Crystal	Space group	System	measured	Theory	Remark	Result
rhombohedral O6Sc3V	R3, #146	-	-	GGA-PBEsol	-	DOS within ~0.4 eV of EF 0.375 states/eV per atom; spin polarization near EF 99.90 %; Voigt–Reuss–Hill shear modulus 75.96 GPa; Young's modulus (Voigt–Reuss–Hill average) 201.7 GPa; largest normal-mode wavenumber at the simulation cell's Brillouin-zone center 634.5 cm⁻¹; highest spin magnetic moment among all atomic sites 1.490 μ_B
orthorhombic RuTa2W2	Fmmm, #69	-	-	r²SCAN+D3(BJ)-ATM	-	DOS within ~0.4 eV of EF 0.661 states/eV per atom
orthorhombic Ga4HgLa2Pd2Zn	C222, #21	-	-	HISS+SOC	-	DOS within ~0.4 eV of EF 0.450 states/eV per atom
monoclinic Ge4ScY3	Cm, #8	-	-	GGA-PBEsol	-	DOS within ~0.4 eV of EF 0.519 states/eV per atom; Voigt–Reuss–Hill shear modulus 59.86 GPa; Young's modulus (Voigt–Reuss–Hill average) 146.8 GPa; largest normal-mode wavenumber at the simulation cell's Brillouin-zone center 227.3 cm⁻¹; mixing energy relative to ScGe and YGe in the Cmcm structure 21.10 meV atom⁻¹; ν_VRH 0.226
rhombohedral C4Mo3Ti4W	R3m, #160	-	-	GGA-PBEsol	-	DOS within ~0.4 eV of EF 0.722 states/eV per atom
orthorhombic BGaTi3	Cmcm, #63	-	-	r²SCAN	-	DOS within ~0.4 eV of EF 0.710 states/eV per atom; largest normal-mode wavenumber at the simulation cell's Brillouin-zone center 619.8 cm⁻¹
orthorhombic NbTaW2	Immm, #71	-	-	GGA-PBEsol	-	DOS within ~0.4 eV of EF 0.726 states/eV per atom; largest normal-mode wavenumber at the simulation cell's Brillouin-zone center 255.8 cm⁻¹
Ti3AlC	Pm-3m	-	shear modulus = 83.4 GPa (powder), Young's modulus = 208.9 GPa (powder)	r²SCAN	-	DOS within ~0.4 eV of EF 0.642 states/eV per atom; Voigt–Reuss–Hill shear modulus 106.4 GPa; Young's modulus (Voigt–Reuss–Hill average) 261.8 GPa; elastic modulus C11 333.6 GPa; elastic modulus C12 75.78 GPa; elastic modulus C44 93.55 GPa
monoclinic OPt2STe2	Cm, #8	-	-	rVV10	-	DOS within ~0.4 eV of EF 0.304 states/eV per atom; largest normal-mode wavenumber at the simulation cell's Brillouin-zone center 294.6 cm⁻¹
orthorhombic AuSb2	Pnnm, #58	-	-	GGA-PBEsol	-	DOS within ~0.4 eV of EF 0.419 states/eV per atom; largest normal-mode wavenumber at the simulation cell's Brillouin-zone center 165.9 cm⁻¹
Ti3Fe2Ni	P4/mmm	-	-	r²SCAN+rVV10	-	DOS within ~0.4 eV of EF 0.785 states/eV per atom
Ta2AgF12	P-1	-	-	DFT-LDA	-	DOS within ~0.4 eV of EF 0.219 states/eV per atom
orthorhombic CGe2Si5	Amm2, #38	-	-	GGA-PBEsol	-	DOS within ~0.4 eV of EF 0.121 states/eV per atom
monoclinic NbS4Te	C2/m, #12	-	-	DFT-LDA	-	DOS within ~0.4 eV of EF 0.496 states/eV per atom; largest normal-mode wavenumber at the simulation cell's Brillouin-zone center 325.4 cm⁻¹
tetragonal Al3Rh2Ti	P4/mmm, #123	-	-	HSEsol	-	DOS within ~0.4 eV of EF 0.314 states/eV per atom
Zr6AlGa2C3	C2/m	-	-	r²SCAN	-	DOS within ~0.4 eV of EF 0.347 states/eV per atom; largest normal-mode wavenumber at the simulation cell's Brillouin-zone center 578.6 cm⁻¹; mixing energy relative to Zr2GaC and Zr2AlC in the R-3m structure 4.771 meV atom⁻¹
tetragonal MgRh4Zn3Zr4	I4mm, #107	-	-	r²SCAN	-	DOS within ~0.4 eV of EF 0.592 states/eV per atom; largest normal-mode wavenumber at the simulation cell's Brillouin-zone center 315.9 cm⁻¹; mixing energy relative to MgZrRh and ZnZrRh in the P4/nmm structure -0.595 meV atom⁻¹
cubic In5Mg3Pd4	P-43m, #215	-	-	r²SCAN+rVV10	-	DOS within ~0.4 eV of EF 0.425 states/eV per atom
monoclinic S8SnTi2Zr	P2/m, #10	+0.75% biaxial strain in the (001) plane	-	GFN1-xTB (tight binding)	doubtful: it relaxed to a cell whose proportions differ from the given one's by over 8%	DOS within ~0.4 eV of EF 0.933 states/eV per atom; strain energy 0.840 meV atom⁻¹; average in-plane stress (tensile positive) 0.886 GPa
MnGaGe	Fmmm	-	MnGaGe (Cu2Sb type, P4/nmm): ordered moment = 1.66 μB (for Mn, M(I) site)	HSE12s	-	DOS within ~0.4 eV of EF 0.315 states/eV per atom; spin polarization near EF -4.70 %; highest spin magnetic moment among all atomic sites 4.425 μ_B
TaNb2Co6Cu3	Immm	-	-	HSE	-	DOS within ~0.4 eV of EF 0.225 states/eV per atom; mixing energy relative to NbCo2Cu and TaCo2Cu in the Fm-3m structure 0.399 meV atom⁻¹
orthorhombic HfNTi	Cmmm, #65	-	-	MS0	-	DOS within ~0.4 eV of EF 0.450 states/eV per atom; mixing energy relative to Ti2N and Hf2N in the P42/mnm structure 7.516 meV atom⁻¹
monoclinic NbPd8V3	C2/m, #12	-	-	r²SCAN	-	DOS within ~0.4 eV of EF 0.763 states/eV per atom
cubic MoV	Pm-3m, #221	1 + 1 superlattice	-	HISS	-	DOS within ~0.4 eV of EF 0.694 states/eV per atom